First-principles data

DFT-r2SCAN predicts that CdZn3O4 in Cm has a calculated band gap of 0.75 eV. When CdZn3O4 (alloy, P63mc) is measured, the band gap is 2.46 eV (film, near-band-edge luminescence).

revTPSS gives C15 RbBi2 (+2% equibiaxial strain in (001)) a calculated band gap of 0.00 eV. Measurements on unstrained RbBi2 (Fd-3m) find a band gap of 0 eV (a metal, no gap).

RPBE gives CaCu5-type LaCo5 a calculated band gap of 0.00 eV.

LAK gives Co3NiSi8 in Pmmm a calculated band gap of 0.00 eV.

r2SCANh predicts that Pb2HfTiO6 in P4mm (+1.5% biaxial strain in the (100) plane) has a calculated band gap of 3.43 eV.

PBE+D3(BJ) predicts that In2TeSe in R3m (remark: doubtful: the gap is so narrow that the bands may be crossed or inverted) has a calculated band gap of 0.06 eV.

GW (G0W0 from LDA) gives GaP a calculated band gap of 2.28 eV. As measured, it has a band gap of 2.24 eV (300 K).

DFT-HSE06 predicts that Cu4OS in P-43m has a calculated band gap of 1.98 eV.

DFT-PBEsol gives CdZnTe2 in P3m1 (+0.8% equibiaxial strain in (0001)) a calculated band gap of 0.79 eV.

GW (G0W0 from PBE) gives Pb2AlTaO6 in P4/mmm (+1% equibiaxial strain in (001)) a calculated band gap of 2.67 eV.

DFT-r2SCAN gives InGa3Al2N6 in Cm (-2% equibiaxial strain in (001)) a calculated band gap of 2.13 eV.

DFT-HSE06 gives NaMgSb in P4/nmm (same cell size and shape as NaMgBi) a calculated band gap of 1.67 eV.